PET-OMat-S (machine-learned potential) predicts that Rb₂TlLuCl₆ (No. 123) (remark: without LO-TO splitting) has a highest zone-center phonon frequency of 279 cm⁻¹.

PBEsol gives β-tungsten carbide (at the lattice parameters of TaC) (remark: doubtful) a mean Fermi velocity of 6.914 10⁵ m/s.

BEEF-vdW gives MoO3 (Cmcm) (-1% uniaxial strain along [010]) (remark: doubtful: it relaxed to a cell whose proportions differ from the given one's by over 8%) a volume of 14 Å³ per atom. In the lab, unstrained MoO3 (Pnma) shows a volume of 12.68 Å³/atom (diffraction).

HSE06 predicts that BaAg2SiSe2Te2 (Fmm2) (+3% uniaxial strain along [001], other dimensions held) has a mean distance to the nearest neighbour of 2.616 Å, a shortest distance from Si to its first shell of neighbours of 2.267 Å and a longest distance from Si to its first shell of neighbours of 2.522 Å.

evGW0@r2SCAN predicts that BClBrI (No. 11) ((010)-plane biaxial strain: -0.5%) has a theoretical smallest direct gap of 6.883 eV.

r2SCAN+rVV10 predicts that SrAu₂GaAl (No. 119) has a density of states within about 0.2 eV of the Fermi level of 0.459 states/eV per atom.

r2SCAN predicts that CrAl₂ (No. 62) (FM) has a theoretical band gap of 0.0 eV.

r2SCAN predicts that Be2Sn2P3Sb (C2) has a volume of 22 Å³ per atom.

r2SCAN predicts that Eu2Pt6Si (C2/m) has a density of states within about 0.2 eV of the Fermi level of 1.437 states/eV per atom, a spin polarisation near the Fermi level of 78.03 % and a largest spin moment on one atom of 6.624 μB.

PBEsol gives LaAu₄Ag (No. 216) a lowest optical phonon at the zone centre (negative if imaginary) of 39.56 cm⁻¹.

TM gives Ga₂B₂As₃Sb (No. 156) ((101̄0)-plane biaxial strain: +1%) a density of states within about 0.2 eV of the Fermi level of 0.179 states/eV per atom.

HLE17 gives PtFe₆Ni₇ (No. 123) a net magnetic moment of 1.5 μB per atom.

r2SCAN+rVV10 predicts that lead sulfide (PbS) (No. 186) (biaxially strained by +2% in the (0001) plane, cell otherwise fixed) has a hole mass (harmonic mean over directions) of 0.600 m_e, an energy relative to the unstrained cell of 5.414 meV/atom and a mean in-plane stress, positive in tension of 1.461 GPa. In experiments on unstrained PbS (halite, Fm-3m), the hole mass is 0.1 m_e (density-of-states).

PBEsol gives matlockite-type BaFI (P4/nmm) a volume of 28 Å³ per atom. Experiment gives it a volume of 28.74 Å³/atom (diffraction).

PET-OMAD-S+D3(BJ) (machine-learned potential) predicts that SnSc₆Te₁₀ (No. 166) ((0001)-plane biaxial strain: +3%) has an energy relative to the unstrained cell of 12.05 meV/atom and a mean in-plane stress, positive in tension of 2.289 GPa.

PBEsol predicts that Hf2Ir2Co2InSn (P-4m2) has a volume of 16 Å³ per atom.

rVV10 predicts that C₄H₁₀N₄O₂ (No. 14) has a formation energy of -0.3 eV per atom.

SCC-DFTB+LJ (tight binding) gives C₈H₆S₂ (No. 14) (uniaxial strain ε = +1.5% along [001]) a theoretical smallest direct gap of 2.728 eV.

PBEsol gives Au₂ZnO₄ (No. 88) a formation energy of -0.4 eV per atom.

HSE06 predicts that K3CeSb2S8 (P21/c) has a theoretical band gap of 2.7 eV.

TM predicts that chromium gallium carbide MAX phase (uniaxial strain ε = +2% along [0001]) has a volume of 11 Å³ per atom.

rev-vdW-DF2 predicts that PdSiSe₃ (No. 12) (uniaxial strain ε = -2% along [100]) has an energy relative to the unstrained cell of 0.819 meV/atom and a uniaxial stress, positive in tension of -0.514 GPa.

HSE06 predicts that Zr₃O (No. 182) ((0001)-plane biaxial strain: +1%) has a density of states within about 0.2 eV of the Fermi level of 0.430 states/eV per atom.

PET-OMat-S (machine-learned potential) gives In₂Al₅As₄Bi₃ (No. 160) a shear modulus (Hill average) of 20.50 GPa, a Young's modulus (Hill average) of 53.47 GPa, an elastic constant C11 of 71.98 GPa, an elastic constant C12 of 25.96 GPa, an elastic constant C13 of 33.48 GPa and an elastic constant C33 of 82.76 GPa.